crystal; space group; case; method; remark; net magnetization [Bohr magnetons per atom]; expt.
AgNi₈PdSr₂; P6̄m2, #187; -; DFT-PBEsol; doubtful; 0.29; -
CoCu₂Ni₃; P3m1, #156; (112̄0)-oriented surface, 3.7 Å film; DFT-r2SCAN; -; 0.74; -
CoNi₅Rh₄; C2/m, #12; (110)-oriented surface, 10.5 Å film; DFT (LDA); -; 0.64; -
F₆Rb₂Rh; P3̄m1, #164; (112̄0)-oriented surface, 11.8 Å film; r²SCAN+D3(BJ); -; 0.11; -
Hf2MnCo3; R-3m; -; DFT-r2SCAN; -; 0.91; -
RuIr3Co; C2/m; (100) surface, 9.7 Å film; vdW-DF2; -; 0.34; -
Mn5ZnGa2; I4/mmm; (100) surface, 7.5 Å film; DFT-r2SCAN; -; 2.35; -
AlCoCuRu; F4̄3m, #216; (110)-oriented surface, 6.1 Å film; DFT-PBEsol; doubtful: the cell's symmetry or starting geometry may have kept it from a lower structure; 0.49; -
UPtAl; P-62m; -; DFT-PBEsol; -; 0.67; saturation moment per atom = 0.46 μB (magnetisation along the easy c axis)
NiSiV; Pnma, #62; (010)-oriented surface, 3.5 Å film; DFT-r2SCAN; -; 0.48; -
BaIr; R3̄m, #166; (112̄0)-oriented surface, 8.7 Å film; HSEsol; -; 0.26; -
GdSi (gadolinium monosilicide); -; (010) slab, about 8 Å thick; HISS; -; 3.77; -
Gd₂CuO₄ (gadolinium copper oxide); I4/mmm, #139; -; DFT-HSE06; -; 2.14; -
CrRh₃; P6₃/mmc, #194; -; PBEsol+SOC; doubtful; 0.18; -
alpha-gadolinium(III) sulfide; -; (001)-oriented surface, 22.6 Å film; DFT-HSE06; -; 2.80; -
PtSe₁₀Sn₂V₂; Cm, #8; two-dimensional crystal, 1 layer; r²SCAN+rVV10; not the ground state; 0.18; -
Ga₃MnNi₂; P4/mmm, #123; (110)-oriented surface, 7.7 Å film; N12; -; 0.44; -
SmPtSi; I41md; (100) surface, 4.2 Å film; DFT-PBEsol; -; 1.99; -
CoNi₃Pt; I4mm, #107; -; DFT-HSE06; -; 1.01; -
BaCaFeO₆Sr; I4̄, #82; -; DFT-r2SCAN; -; 0.40; -
Ni₅Si; Pmmn, #59; -; DFT-HSE06; -; 0.48; -
GdInO₃ (gadolinium indate); Pnma, #62; -; DFT-r2SCAN; -; 1.40; -
AsNp₄P₃; Im3̄m, #229; -; OFR2; -; 1.92; -
Co₂Ni₃; I4/mmm, #139; (101)-oriented surface, 9.7 Å film; DFT-r2SCAN; -; 1.21; -